First-principles data

a Pd8Au(1 0 0) slab (#139) (16.5-Å-thick slab) was studied in DFT (r2SCAN), where its density of states N(E) averaged over approximately EF ± 0.2 eV equals 1.933 states/eV per atom.

an YScRuAg(1 1 0) slab (#99) (4.7-Å-thick slab) was studied in HSE12s+SOC, where its density of states N(E) averaged over approximately EF ± 0.2 eV equals 0.636 states/eV per atom.

Within SevenNet-l3i5 (machine-learned potential), TlHgGaF6 (#149) is found to have a ΔEf of -2.12 eV atom⁻¹.

In the lab, Ba2PdO3 (Immm) shows a = 3.836, b = 4.08, c = 13.335 Å (diffraction, on the paper's own axes). Within DFT (r2SCAN), Ba2PdO3 (#71) is found to have a lattice constant a of 3.844 angstrom, a b-axis length of 4.104 angstrom, a cell length c of 13.31 angstrom, a ρ of 6.784 g/cc, a mean nearest-neighbor separation of 2.258 angstrom and a min. internuclear distance of 2.052 angstrom.

Within HSE06+D3, a sheet of ordered GaSe0.5S0.5 (#8) (layer count 1) is found to have a cleavage energy Ecl of 0.19 J/m2.

TiRhCo4 (#216) was studied in DFT (r2SCAN) (remark: doubtful), where its density of states N(E) averaged over approximately EF ± 0.4 eV equals 0.976 states/eV per atom, its spin polarization near the Fermi level equals -56.47 % and its largest atomic spin magnetic moment equals 1.882 Bohr magnetons.

Hf2AgAuCu8 (#115) was studied in MACE-MPA-0 (machine-learned potential), where its enthalpy of mixing ΔH_mix from the F-43m end members HfAuCu4 and HfAgCu4 equals -1.392 meV per atom.

BaSnS3 (#62) was studied in DFT (r2SCAN), where its calculated minimum direct band gap equals 1.400 eV.

Within DFT (r2SCAN), Tl4CdHgSi2Te8 (#111) is found to have a volume per atom of 32.7 Å^3/atom.

Within DFT (r2SCAN), Rb2MnHgCl6 (#148) (remark: not the ground state) is found to have a lattice constant a of 7.324 angstrom and a cell length c of 17.64 angstrom.

Fe12CoNi3 (#221) was studied in hybrid DFT (HSE06) (remark: doubtful: it includes the strain energy of another functional's geometry), where its enthalpy of mixing ΔH_mix from the Fm-3m end members Fe3Co and Fe3Ni equals -19.45 meV per atom.

Within PET-OMAD-S (machine-learned potential), B4PAsBiSb (Pm) is found to have a volume per atom of 15.6 Å^3/atom.

A (001) film of Ta2Pt4Ni3 (slab thickness of about 8 Å, surface indexed in the ordered cell) was studied in hybrid DFT (HSE06), where its work function Φ equals 4.80 eV.

Within DFT (LDA), a RbCaBrI2(0 1 0) slab (#11) (9.2-Å-thick slab) is found to have an EA of 2.64 eV.

Within hybrid DFT (HSE06), a SrCa5O6(0 1 0) slab (#12) (10.3-Å-thick slab) is found to have a calculated VBM–CBM gap of 3.33 eV.

Y8CSe3S4 (R-3m) was studied in r2SCAN+SOC, where its density of states N(E) averaged over approximately EF ± 0.4 eV equals 0.335 states/eV per atom.